Compound & Symmetry & Functional & Remark & Result & lab value \\
\hline
orthorhombic CsSrI₃ (cesium strontium iodide) & Cmcm, No. 63 & vdW-DF3-opt2 & - & formation energy -1.7 eV/atom & - \\
tetragonal LiScTiO₄ & P4₃22, No. 95 & r²SCAN & - & formation energy -3.3 eV/atom & - \\
inverse perovskite Ba₃GeO & Pnma, No. 62 & GGA-PBE & - & calculated least direct gap 0.34 eV & optical gap 0.58 eV (at an unstated temperature, by diffuse reflectance, on a polycrystal) \\
tetragonal CuZnPS₄ & I4̄, No. 82 & GGA-PBE & - & formation energy -0.4 eV/atom & - \\
tetragonal ThMnNiGe₂ & I4̄m2, No. 119 & GGA-PBE & - & formation energy -0.5 eV/atom & - \\
Li4BiSe2I3 & P3m1 & r²SCAN+D4 & - & density 4.40 g/cm³; energy above competing phases 22 meV/atom & - \\
Li2Mn3Te4 & I-42m & r²SCAN+rVV10 & - & volume 29 Å³/atom & - \\
tetragonal Ba₃InS₄Cl & I4/mcm, No. 140 & r²SCAN+rVV10 & - & net magnetic moment 0.0 μB/atom & - \\
trigonal BaAl₂Ge₂ & P3̄m1, No. 164 & r²SCAN & - & volume 25 Å³/atom & BaAl2Ge2 (I4/mmm): volume 23.56 Å³/atom (diffraction) \\
hexagonal GdNb₂B₆ & P6/mmm, No. 191 & r²SCAN & - & net magnetic moment 0.0 μB/atom & - \\
tetragonal BaCu₂As₂ & I4/mmm, No. 139 & r²SCAN & - & logarithmic mean energy of the phonons that couple in r2SCAN 6.3 meV; London penetration depth without defects in r2SCAN 66 nm; coherence length without defects in r2SCAN 64 nm; spread of the superconducting gap over the Fermi surface in r2SCAN 85 %; product of λ and the phonons' mean square energy in r2SCAN 115 meV² & - \\
tetragonal Cu₂ZnGeS₄ (copper zinc germanium sulfide) & P4̄2m, No. 111 & r²SCAN & - & density 4.21 g/cm³; cohesive energy 3.29 eV/atom; states at Fermi level 0.58 per eV per atom & Cu2ZnGeS4 (orthorhombic wurtz-stannite, Pmn21): density 4.35 g/cm³ (calculated from X-ray cell) \\
CaGa2Se4 & Cc & r²SCAN+D3 & - & formation energy -1.1 eV/atom & - \\
rhombohedral Mg₆Co₇ & R3̄m, No. 166 & GGA-PBE & - & net magnetic moment 0.0 μB/atom & - \\
tetragonal LiSiBO₄ & I4̄, No. 82 & r²SCAN & - & electronic permittivity by r2SCAN 2.61 & - \\
monoclinic Hg₂AuS₂F & C2, No. 5 & an optimally tuned hybrid (PBE-based, with a spin-orbit correction) & - & calculated excess of the least direct gap over the band gap, by the optimally tuned hybrid 0.09 eV & - \\
chalcopyrite magnesium silicon nitride & - & GGA-PBE & - & volume 11 Å³/atom & - \\
tetragonal VFe₄AlSi₂ & P4/mmm, No. 123 & r²SCAN & - & calculated band gap 0.0 eV & - \\
monoclinic LaYO₃ (lanthanum yttrium oxide) & Cm, No. 8 & r²SCAN & - & volume 15 Å³/atom & - \\
AgInTe2 & I-42d & HSE & - & calculated least direct gap 0.99 eV & smallest direct gap 1.12 eV (300 K, absorption) \\
theta-aluminum oxide & - & AFQMC on the volume (with the RPA's size correction and r²SCAN's curve) & - & volume by AFQMC 9.44 Å³ per atom; bulk modulus by AFQMC 201 GPa & volume 9.37 Å³/atom (diffraction); Al2O3 (corundum, R-3c): bulk modulus 253 GPa (adiabatic) \\
TlAgAlF5 & Amm2 & r²SCAN & - & net magnetic moment 0.0 μB/atom & - \\
tetragonal W₃B₂ & P4/mbm, No. 127 & GGA-PBE & - & formation energy -0.3 eV/atom & - \\
tetragonal TlCl₂ & I4₁/a, No. 88 & HSEsol & - & formation energy -0.9 eV/atom & - \\
NiAs-type cobalt monoantimonide & - & GGA-PBE & - & volume 17 Å³/atom & volume 16.79 Å³/atom (diffraction) \\
HfBe2 & I41/amd & r²SCAN & - & net magnetic moment 0.0 μB/atom & - \\
tetragonal AuZn₂GaPo₄ & I4̄, No. 82 & r²SCAN+rVV10 & - & formation energy -0.1 eV/atom & - \\
MoPt2Al7 & P4mm & r²SCAN & - & volume 16 Å³/atom & - \\
TaBe2 & Fd-3m & GGA-PBE & - & formation energy -0.2 eV/atom & - \\
Mn2PoTe & P-6m2 & a study of an altermagnet's splitting in HSE06 (with r²SCAN+rVV10's k-mesh correction) & from a coarse k-mesh & mean altermagnetic splitting in HSE06 0.250 eV & - \\
monoclinic Y₄Ge₂BrCl₃ & Pm, No. 6 & HSEsol & - & calculated band gap 0.4 eV & - \\
hexagonal AuVS₂ & P6₃/mmc, No. 194 & GGA-PBE & - & net magnetic moment 0.0 μB/atom & - \\